Simulation summary

| formula | symmetry | case | theory | remark | computed band gap E_g [eV] | experimental value |
|---|---|---|---|---|---|---|
| orthorhombic intermetallic Y2Rh4AlGa3 | Amm2, No. 38 | - | HSEsol | - | 0.0 | - |
| cubic intermetallic SrMgGa2 | Fm-3m, No. 225 | - | HSE06 | - | 0.0 | - |
| trigonal intermetallic Fe2CoIr6 | P-31m, No. 162 | +4.5% (0001) biaxial strain, out-of-plane dimension fixed | PBEsol+DMFT | - | 0.0 | - |
| tetragonal Ca2HFCl2 | P-4m2, No. 115 | - | PBEsol | - | 4.1 | - |
| trigonal SnSi2Ge3 | P3m1, No. 156 | -0.5% (0001) biaxial strain | r²SCAN | - | 0.0 | - |
| K2HfH6 | P-62m | +1% biaxial strain in the (0001) plane | HSE06 | - | 4.9 | - |
| Sn2GePb5 | Pm | - | HISS | - | 0.0 | - |
| Sr2CaPbTe4 | P2/m | +1.5% uniaxial strain along [001], other dimensions held | HSE06 | - | 2.8 | - |
| tetragonal intermetallic MgPd2Al | P4/mmm, No. 123 | - | HSE06 | - | 0.0 | - |
| orthorhombic intermetallic Ag3Al5 | Amm2, No. 38 | - | BEEF-vdW | - | 0.0 | - |
| tetragonal LiCa2PSe | P4/mmm, No. 123 | - | HSE06 | - | 2.0 | - |
| monoclinic magnesium silver gallium telluride MgAgGaTe3 | Cm, No. 8 | - | HSE06 | - | 1.0 | - |
| orthorhombic Zn2OS | Pmmn, No. 59 | - | GW (G0W0 from r²SCAN) | - | 2.4 | ZnO0.5S0.5 (alloy): band gap 2.6 eV (film) |
| rock-salt BaTe | Fm-3m | at 0.5 GPa | GW (G0W0 from PBE) | - | 2.4 | - |
| orthorhombic aluminum zirconium oxide Al2ZrO5 | Cmcm, No. 63 | -1% (001) biaxial strain | GW (G0W0 from r²SCAN) | - | 7.2 | - |
| monoclinic Mg2Zn2STe2Se | Pm, No. 6 | using the Cd2Zn2STe2Se cell parameters | PBEsol | - | 0.8 | - |
| AgHgPS4 | Pc | - | HSE06 | - | 2.6 | band gap 2.63 eV (optical band gap) |
| orthorhombic intermetallic Gd2Co5IrPt4 | Immm, No. 71 | - | PBEsol+DMFT | 4f levels left out | 0.0 | - |
| HfTaNbCu | F-43m | on the lattice of HfTaNbIr | PBEsol | - | 0.0 | - |
| trigonal titanium sulfide Ti2S | P-3m1, No. 164 | - | HSE12+SOC | - | 0.0 | Ti2S (Pnnm): band gap 0 eV (metallic, no gap) |
| Na2LiO3 | Cm | - | PBE0 | - | 4.4 | - |
| orthorhombic Ag2SiS3 | Cmc21, No. 36 | - | MN15 | - | 4.1 | - |
| WC-type HfS | P-6m2, No. 187 | -2.4% (11-20) biaxial strain | HSE06 | - | 0.0 | - |
| monoclinic InGa2NAs2 | Cm, No. 8 | - | HISS | - | 0.0 | - |
| tetragonal rubidium chloride RbCl2 | I4/mmm, No. 139 | - | RS-DDH+SOC | - | 4.8 | - |
| zircon-type BiVO4 | - | -0.8% (001) biaxial strain | LDA | - | 2.4 | - |
| tetragonal Al4NSb3 | I-42m, No. 121 | +3% strain applied along the [110] axis | HSE03+SOC | - | 0.3 | - |
| MgCdZn2Te4 | I-4 | - | HISS | - | 2.6 | - |
| ZnScSe2 | P4/mmm | on the lattice of MgScSe2 | r²SCAN | - | 0.0 | - |
| tetragonal intermetallic Ti3Ru2Ir | P4/mmm, No. 123 | - | r²SCAN+SOC | - | 0.0 | - |
| tetragonal silver mercury tin sulfide Ag2HgSnS4 | I-42m, No. 121 | - | B1WC | - | 0.9 | Ag2HgSnS4 (orthorhombic): band gap 1.45 eV (77 K) |
| trigonal Y3PS2 | P-3m1, No. 164 | - | optPBE-vdW | - | 0.0 | - |